1. orthorhombic LiMnPd₃O₅ (F222): r²SCAN+U E_f -1.21 eV per atom
2. CaCdZn (P63/mmc): DFT-r2SCAN E_f -0.31 eV per atom
3. Cs2PdBr5 (P4/mmm): HSEsol E_f -1.24 eV per atom
4. tetragonal SrBr₂ (I4₁/amd): DFT-r2SCAN E_f -2.37 eV per atom; vs experiment: SrBr2 (P4/n): formation enthalpy = -717.6 kJ/mol (298 K)
5. RbSrBi (P4/nmm): DFT-PBE E_f -0.69 eV per atom
6. tetragonal ScRh₄Al₈ (I4/mmm): DFT-PBE E_f -0.78 eV per atom
7. tetragonal Mn₅Co₃N (P4/mmm): DFT-r2SCAN E_f -0.26 eV per atom
8. K2Sr2W3O12 (C2): DFT-r2SCAN E_f -2.60 eV per atom
9. rhombohedral RbTbSe₂ (R3̄m): r²SCAN+rVV10 E_f -2.04 eV per atom
10. tetragonal Sr₃Tc₂O₇ (I4/mmm): r²SCAN+rVV10 E_f -2.60 eV per atom
11. BaThF6 (Cm): DFT-r2SCAN E_f -4.38 eV per atom
12. trigonal PbPd₂O₆ (P3̄1m): r²SCAN+rVV10 E_f -0.68 eV per atom
13. Li2Ag2In (P41212): DFT-r2SCAN E_f -0.21 eV per atom
14. orthorhombic CrMoBr₆ (Fdd2): r²SCAN+rVV10 E_f -0.88 eV per atom
15. monoclinic K₃NCl₆ (C2/m): DFT-r2SCAN E_f -1.38 eV per atom
16. cubic FeRh₃ (Pm3̄m): DFT-r2SCAN E_f -0.10 eV per atom
17. rhombohedral GdNb₃WC₅ (R3m): DFT-r2SCAN E_f -0.42 eV per atom
18. rhombohedral Na₂TiTeO₆ (R3̄): DFT-r2SCAN E_f -2.13 eV per atom
19. Ba2Pt8Ag2Zn7 (C2/m): DFT-r2SCAN E_f -0.57 eV per atom
20. YOBr (R-3m): DFT-r2SCAN E_f -3.22 eV per atom
21. tetragonal CeCoIn₅ (P4/mmm): DFT-r2SCAN E_f -0.33 eV per atom
22. ZrO2 (C2/m): DFT-r2SCAN E_f -3.65 eV per atom; vs experiment: ZrO2 (P21/c): formation enthalpy = -1101 kJ/mol (at 298.15 K)
23. orthorhombic InIrS (Pmn2₁): DFT-r2SCAN E_f -0.40 eV per atom
24. rhombohedral Sr₂BiAlO₆ (R3̄): DFT-r2SCAN E_f -2.48 eV per atom